We ran r2SCAN on LuHgF3 (Pm-3m) and found that its D_calc is 8.59 g cm⁻³, its energy above the lowest-energy combination of other phases is 210 meV/atom and its cohesive energy E_c is 4.79 eV per atom.

When Cs2SnI4 (Cmce, No. 64) is calculated with r2SCAN+rVV10, the total magnetic moment per atom is 0.00 μB per atom.

We ran PBE on Ba2Bi2O5 (P21/m) and found that its formation energy per atom is -1.94 eV per atom.

We ran BEEF-vdW on Zr2OSe3 (P-3m1) (compare: mixture) and found that its BEEF-vdW formation energy is -1.829 eV per atom, its Bayesian error estimate for the energy of formation (BEEF-vdW) is 0.138 eV per atom, its uncertainty in the energy above the competing-phase mixture is 9 meV/atom and its share of ensemble functionals that energetically favor it over the mixture of competing phases is 0.0 %.

When SrCo2H6 (P63/mcm, No. 193) is calculated with PBEsol+DMFT at 600 K with a fixed double counting, paramagnetic, the PM-state E_gap (DMFT) is 0.0 eV, the correlation-induced mass enhancement calculated with DMFT is 1.9, the γ per formula unit (DMFT) is 41.9 mJ/(mol K²), the largest unscreened (instantaneous) local moment along one axis within DMFT is 1.46 μB and the largest long-lived local moment along one axis in paramagnetic DMFT is 0.6 μB.

We ran rev-vdW-DF2 on LuOBr (P4/nmm) and found that its total magnetic moment per atom is 0.00 μB per atom.

When (S4)(PF6)2 (C2/m, No. 12) (compare: mixture) is calculated with LDA, the V_LDA is 13.94 Å³/atom and the LDA formation energy is -2.185 eV per atom.

When cesium lithium molybdate (I-4, No. 82) is calculated with r2SCAN, the calculated bandgap is 4.96 eV. In the lab, CsLiMoO4 (F-43m) shows an optical gap of 4.2 eV (single crystal, optical absorption edge).

We ran HSE06 on RbAcS2 (R-3m, No. 166) and found that its total magnetic moment per atom is 0.00 μB per atom.

We ran r2SCAN+rVV10 on La2CuSbS5 (Ima2, No. 46) and found that its energy above the lowest-energy combination of other phases is -16 meV/atom.

When V2B2As (R-3m, No. 166) is calculated with PBE, the volume is 10.7 Å³/atom.

We ran r2SCAN on Th3Ni2PtAl3 (P-62m, No. 189) and found that its calculated bandgap is 0.00 eV.